According to LAK, monoclinic GaInN5Sc3 [Cm] (remark: doubtful: it includes the strain energy of another functional's geometry) has an enthalpy of mixing ΔH_mix from the C2/m end members Sc3In2N5 and Sc3Ga2N5 of 11.38 meV/atom. According to DFT-PBEsol, a neutral scandium vacancy defect in orthorhombic GaInN3Sc [Imm2] (biaxially strained by -2.4% in the (001) plane (tetragonal {001}), cell of 30 atoms) has a M_tot per cell of 3.001 Bohr magnetons and a largest local magnetic moment (spin contribution) of 0.475 Bohr magnetons. According to r2SCAN+D3(BJ)-ATM, a neutral vanadium vacancy defect in orthorhombic vanadium(III) oxide chloride [Pmmn] (24-atom simulation cell, +1.5% equibiaxial strain parallel to (001)) has a M_tot per cell of 11 Bohr magnetons and a largest local magnetic moment (spin contribution) of 1.307 Bohr magnetons. As measured, Ni (Fm-3m) has a saturation moment per atom of 0.61 μB (fcc, 0 K). At the rSCAN level, fcc nickel shows a magnetic moment of 0.69 μB/atom. According to PET-OMat-S (machine-learned potential), TaW2N3 [P-62m] has a Voigt–Reuss–Hill shear modulus of 161.9 GPa, an E_VRH of 421.4 GPa, a single-crystal elastic constant C11 of 612.7 GPa, a single-crystal elastic constant C12 of 207.2 GPa, a single-crystal elastic constant C13 of 241.6 GPa and a single-crystal elastic constant C33 of 570.3 GPa. At the DFT-PBEsol level, monoclinic IrSi4Ti3 [Pm] (remark: doubtful: the average over energy may be far from the value at the Fermi level itself, and can even change the other way) shows an electronic DOS in a window of about ±0.4 eV centered on the Fermi energy of 0.564 states/eV per atom. According to DFT-PBE, the (010) face of orthorhombic Ge2O8SiZr [Cmmm] (9.6 Å slab) has a CBM depth below vacuum of 4.88 eV. At the DFT-PBEsol level, a neutral Mg vacancy in Mg [Fm-3m] (36-atom cell) shows an average outward displacement of the defect's nearest neighbors of -0.026 Å and a maximum host-atom displacement of 0.030 Å. At the DFT-PBEsol level, the (010) face of orthorhombic nickel monogermanide [Pnma] (6.9 Å slab) shows an electron work function of 4.68 eV. According to DFT-PBEsol, the (110) face of tetragonal molybdenum digermanide (9.4 Å slab) (remark: doubtful: it includes the strain energy of another functional's geometry) has a surface formation energy of 1.91 J/m². Measurements on FeO3Ti (R-3) find a volume of 10.53 Å³/atom (diffraction). According to DFT-PBEsol, ilmenite (FeO3Ti) has an average volume per atom of 10.1 Å3/atom. According to DFT-PBEsol, Bi substituting for S in rock-salt CaS [Fm-3m] (12.5% Bi) has a lattice parameter a of 5.739 Å, an average distance from the impurity site to the 6 nearest atoms of 2.989 Å and a relative change in mean atomic volume of 5.774 %.